Computed values

DFT (PBE) predicts that a sheet of PtTe2 has a valence band maximum below the vacuum level of 4.2 eV. DFT (PBE) predicts that InAlN2 (Pmn21, #31) ((001) biaxial strain, ε = -1.5%) has an a of 3.273 angstrom, a length of lattice vector b of 5.811 angstrom, a length of lattice vector c of 5.392 angstrom, a mass density of 5.499 g cm⁻³, a mean nearest-neighbour distance of 1.949 angstrom and a shortest center-to-vertex distance in the In coordination polyhedron of 2.120 angstrom. PET-OMat-S (machine-learned potential) gives NiAl2O4 (Fd-3m) a Hill-averaged shear modulus GH of 75.71 GPa, an isotropic Young's modulus in the Voigt–Reuss–Hill (VRH) scheme of 200.0 GPa, a c11 of 246.4 GPa, a c12 of 156.2 GPa and a c44 of 107.2 GPa. DFT (PBEsol) gives La2AlTaO7 (Cmmm, #65) a formation energy per atom of -2.8 eV/atom. DFT (PBEsol) gives CdMnSeTe (Cm) a formation energy per atom of -0.3 eV/atom. DFT (PBE) gives Co3Ni5B4 (Amm2, #38) a maximum distance from Ni to its first-shell neighbors of 2.714 angstrom. DFT (PBEsol) predicts that Na2HOI (Pnma, #62) has a ΘD (elastic) of 162.1 K. DFT (PBEsol) predicts that Zn2SSe (P3m1, #156) ((0001) biaxial strain, ε = +1.6%) has an electron effective mass of 0.13 mₑ. DFT (PBE) predicts that HfTiMo2 (P2/m, #10) (under an applied pressure of 4.5 GPa) has an electronic density of states near the Fermi level (within about 0.2 eV) of 1.084 states/eV per atom. DFT (PBE) predicts that AlBN2 (P3m1) (-4.5% biaxial strain in the (0001) plane, other dimensions held) has a calculated E_gap of 3.6 eV. DFT-LDA predicts that HfGeO4 (Pnc2, #30) (remark: doubtful: it relaxed to a cell whose proportions differ from the given one's by over 8%) has a V/N of 10 Å³/atom. In the lab, HfGeO4 (I41/a) shows a volume of 10.34 Å³/atom (diffraction). PET-MAD-S 1.6 (machine-learned potential) predicts that rutile TiO2 (uniaxial strain ∥ [001]: +0.75%) has a V/N of 10 Å³/atom. In experiments on unstrained TiO2 (P42/mnm), the volume is 10.40 Å³/atom (diffraction).